YbH4N2 (I41/amd): calculated and measured properties

Lattice constant a: calculated: DFT-HSE06 5.049 Å | expt.: 5.196 Å (293 K, diffraction); 5.193 Å (tetragonal)
Lattice constant c: calculated: DFT-HSE06 10.46 Å | expt.: 10.419 Å (tetragonal); 10.413 Å (293 K, diffraction)
Volume: calculated: DFT-r2SCAN 9.249 Å³/atom; DFT-PBEsol 9.102 Å³/atom; DFT-HSE06 9.517 Å³/atom; MACE-MPA-0 (machine-learned potential) 9.804 Å³/atom | expt.: 10.04 Å³/atom (293 K, diffraction)